Simulation summary

When intermetallic ZrAgSn (P6$_{3}$mc) is calculated with MS-PBEl, the ΔH$_{f}$ is -0.40 eV/atom.
When Al4PAs3 (P3m1) (on the lattice of Ga4PAs3) is calculated with HISS, the computed E$_{gap}$ is 2.66 eV.
When In$_{5}$SnSb$_{3}$Te (P1) is calculated with PBEsol (remark: without LO-TO splitting), the highest optical phonon frequency at Γ is 186 cm^-1.
When Ti$_{3}$Te (titanium telluride) (Pm-3m) is calculated with HSE06, the near-Fermi-level density of states (DOS, window half-width ≈ 0.2 eV) is 0.861 states/eV per atom and the average Fermi velocity is 2.901 10⁵ m/s.
We ran r2SCAN on Cu$_{2}$GeO$_{3}$ (Cc) and found that its lowest Γ-point phonon frequency excluding acoustic modes (imaginary reported as negative) is 61.13 cm^-1.
We ran WC on La$_{3}$ZnN (lanthanum zinc nitride) (P4/mmm) and found that its near-Fermi-level density of states (DOS, window half-width ≈ 0.2 eV) is 0.864 states/eV per atom.
We ran r2SCAN on KSe (P63/mmc) and found that its mean atomic volume is 34.1 Å^3/atom.
When NaLuRuH$_{6}$ (sodium lutetium ruthenium hydride) (F-43m) (+6.75% shear strain between [110] and [001]) is calculated with r2SCAN, the strain energy is 6.673 meV/atom and the shear stress τ is 3.482 GPa.
We ran optB86b-vdW on In2AuAlSb2P2 (P1) and found that its directionally averaged hole effective mass (harmonic mean) is 0.473 m_0.
We ran HLE17 on Rb$_{2}$SiP$_{2}$ (Ibam) (on the lattice of K2SiP2) and found that its computed E$_{gap}$ is 1.97 eV.
When cubic BAs (F-43m) is calculated with HLE17, the computed E$_{gap}$ is 1.95 eV. Measurements on it find a band gap of 1.83 eV (zincblende, single crystal, UV-Vis transmission).
When intermetallic MnRuNiGa (I-4m2) is calculated with SCAN+rVV10, the magnetic moment is 1.03 μB per atom.